orthorhombic iron cobalt fluoride (FeCoF4) in Cmmm, #65 by revPBE => maximum local spin moment 3.630 μ_B
Ca4Co6O13 in Fmm2 by PBE+U => maximum local spin moment 2.960 μ_B
hexagonal cesium nickel cadmium oxide (Cs6NiCdO2) in P-6m2, #187, -0.5% biaxial strain in the (10-10) plane by GGA-PBEsol => maximum local spin moment 1.047 μ_B
hexagonal cobalt zinc oxide (Co3Zn2O8) in P6_3mc, #186 by HSE03 => maximum local spin moment 0.792 μ_B
monoclinic magnesium zinc vanadium fluoride (MgZnV2F10) in C2, #5 by r²SCAN => maximum local spin moment 1.872 μ_B
rhodochrosite (MnCO3) by PBE+U => maximum local spin moment 4.616 μ_B; vs lab value: ordered moment 5 μB (calcite, for Mn)
triclinic sodium silver cobalt oxide (Na2AgCoO3) in P-1, #2 by PBE+U => maximum local spin moment 2.950 μ_B
monoclinic sodium chromium oxide (NaCrO2) in C2/m, #12, +1.5% biaxial strain in the (001) plane by PBE+U => maximum local spin moment 2.820 μ_B
monoclinic cobalt manganese oxide (Co2MnO5) in C2/c, #15 by r²SCAN => maximum local spin moment 2.840 μ_B
monoclinic cesium sodium nickel oxide (CsNa7Ni2O6) in C2/m, #12 by r²SCAN => maximum local spin moment 1.470 μ_B
LaVO3 in Pnma, spins ferromagnetic by GGA-PBE (remark: doubtful) => maximum local spin moment 1.759 μ_B; vs lab value: LaVO3 (distorted perovskite, Pnma): ordered moment 1.3 μB (for V, neutron scattering)
monoclinic LiFeP2O7 in P2_1, #4 by PBE+U => maximum local spin moment 4.234 μ_B; vs lab value: ordered moment 4.6 μB (for Fe, at 1.5 K)